Calculated properties

According to r²SCAN+SOC, Na2CdGe [F-43m] has an energy of formation of -0.14 eV/atom. According to DFT (LDA), MoAg [Cmmm] ([001] axis strained by +2%, remaining dimensions unchanged) has a computed band gap of 0.00 eV. According to PBE+D3(BJ), WReS3Se [P3m1] has a net moment of 0.09 μB/atom. According to PET-OMat-S (machine-learned potential), FeCoSi4 [R-3m] (+1.2% uniaxial strain along [1-100]) has an energy relative to the unstrained cell of 0.808 meV/atom and a uniaxial stress, positive in tension of 1.558 GPa. According to PW91, SnGe [P63/mmc] (remark: doubtful: it includes the strain energy of another functional's geometry) has an energy relative to the I-4m2 structure of 37.79 meV/atom. According to DFT-PBEsol, NaAg2SbTe4 [I-42m] has a lattice constant a of 6.823 Å, a lattice constant c of 11.72 Å, a density of 5.302 g/cm³ and a mean distance to the nearest neighbour of 2.785 Å. At the HSE06@PBE level, HfZrO4 [P-4m2] (under 9 GPa pressure) shows a computed band gap of 6.26 eV. Experimentally, VSn2 (Fddd) has a volume of 20.24 Å³/atom (diffraction). According to DFT-PBEsol, VSn2 [P6222] has a volume of 19.1 Å³/atom. At the DFT-PBE level, Hg2CrO4 [I4/mmm] shows an energy of formation of -0.77 eV/atom. According to PW91, PbBi2TiO6 [R3] has a computed band gap of 1.95 eV. At the RPBE level, a sheet of MoSe2 shows an ionization energy of 5.23 eV. According to PET-OMat-S (machine-learned potential), CrB4 [Immm] has an energy of formation of -0.28 eV/atom. At the SevenNet-l3i5+D3(BJ) (machine-learned potential) level, WSSe [R3m] shows a volume of 18.2 Å³/atom. At the r²SCAN+rVV10 level, AlB5N3P3 [Amm2] shows a volume of 13.0 Å³/atom. At the DFT-PBEsol level, Hf3Zr2TiN6 [C2/m] shows a computed band gap of 0.00 eV. At the PET-MAD-S 1.6 (machine-learned potential) level, AuAlSb4O12 [P2/m] (biaxial ε_∥ = +1.6%, (010) plane) shows an energy relative to the unstrained cell of 3.184 meV/atom and a mean in-plane stress, positive in tension of 2.646 GPa. At the PBE+SOC level, Cd2SeTe [P-4m2] shows a lowest optical phonon at the zone centre (negative if imaginary) of 27.81 cm⁻¹. At the DFT-PBEsol level, Li2TiO3 [C2/c] shows a mean distance from the Ti site to its 6 nearest neighbours of 1.965 Å. At the DFT-PBEsol level, pre-perovskite PbTiO3 [I4/m] ((001) plane strained biaxially by +3%, remaining dimensions unchanged) shows a mean electron mass of 1.02 m_e. At the PET-OMAD-S (machine-learned potential) level, In3NPAs [P3m1] (biaxial ε_∥ = +1.5%, (0001) plane) shows a volume of 23.2 Å³/atom. According to MACE-MPA-0 (machine-learned potential), La2MnVO6 [P4/mmm] (remark: without LO-TO splitting) has a top optical phonon of 575 cm-1. At the PW91 level, a nanosheet of IrRuCl6 (-1% uniaxial strain along the shortest lattice vector) shows a work function of 5.69 eV. According to WC, Cd5HgS6 [P3m1] has a hole mass (harmonic mean over directions) of 0.256 m_e. As measured, unstrained GaP (F-43m) has a smallest direct gap of 2.76 eV (300 K). At the DFT-PBEsol level, GaP (+1.5% [110]/[001] shear strain) shows a computed smallest direct gap of 1.752 eV. According to DFT-PBEsol, Ga2PAs [P3m1] (biaxial ε_∥ = +1.6%, (0001) plane) has an energy relative to the unstrained cell of 5.652 meV/atom and a mean in-plane stress, positive in tension of 2.736 GPa. According to PBE+D3(BJ), WMoO4 [P-6m2] has a volume of 11.5 Å³/atom. In experiments on AlAsO4 (trigonal, P3121), the density is 3.36 g/cm³ (293 K, X-ray density). At the DFT-PBEsol level, AlAsO4 [I-4] shows a lattice constant a of 5.122 Å, a lattice constant c of 7.566 Å, a density of 2.776 g/cm³, a mean distance to the nearest neighbour of 1.706 Å, a shortest distance from O to its first shell of neighbours of 1.696 Å and a longest distance from O to its first shell of neighbours of 1.756 Å. At the PET-MAD-S 1.6 (machine-learned potential) level, CdHgS2 [P4/mmm] shows a bulk modulus of 74 GPa. At the SCAN level, CuPt-ordered GaAlAs2 (biaxial ε_∥ = +3.6%, (0001) plane) shows a computed smallest direct gap of 0.439 eV. At the AM05 level, BaPbPBr [Pmm2] (remark: doubtful: the gap is so narrow that the bands may be crossed or inverted) shows a computed band gap of 0.14 eV. At the BLYP level, Pb3HfTi2O9 [Cmmm] (remark: doubtful) shows a hole mass (harmonic mean over directions) of 1.730 m_e. At the DFT-PBE level, SrPtSb [P-6m2] (-0.75% biaxial strain in the (0001) plane) (remark: without LO-TO splitting) shows a top optical phonon of 190 cm-1.